formula	symmetry	case	method	volume per atom [Å³/atom]	measured
La<sub>2</sub>HfO<sub>4</sub>	C2/m	-	r²SCAN+rVV10	17	-
Ni6GaAl	P4/mmm	-	DFT-r2SCAN	11	-
Tl2MoO6	P2/c	-	DFT-r2SCAN	13	-
Cu<sub>2</sub>Te	Cmcm	-	r²SCAN+rVV10	19	-
IrWSe<sub>5</sub>	P2<sub>1</sub>/c	-	r²SCAN+rVV10	22	-
Ta2MoN	P4/nmm	-	DFT-r2SCAN	14	-
Sr<sub>3</sub>MoTe<sub>5</sub>	Pma2	-	DFT-r2SCAN	35	-
BaSrTbBiO<sub>6</sub>	F-43m	-	DFT-r2SCAN	16	-
Nb<sub>2</sub>Cr<sub>4</sub>C<sub>3</sub>	Pmma	-	DFT-r2SCAN	12	-
GaSb<sub>3</sub>O<sub>6</sub>	P-3	-	r²SCAN+rVV10	18	-
GeSi3	P-6m2	-	DFT-r2SCAN	21	-
BiGa<sub>3</sub>O<sub>6</sub>	Pbcm	-	r²SCAN+rVV10	11	-
MgTa<sub>2</sub>O<sub>5</sub>	Cmc2<sub>1</sub>	-	DFT-r2SCAN	12	-
TiMn<sub>2</sub>	I4/mmm	NM calculation	DFT-r2SCAN	12	TiMn2 (P63/mmc): volume 13.38 Å³/atom (diffraction)
Zn3VO5	Pmn21	-	r²SCAN+U+rVV10	13	-
BaNiC	P-3m1	-	DFT-r2SCAN	21	-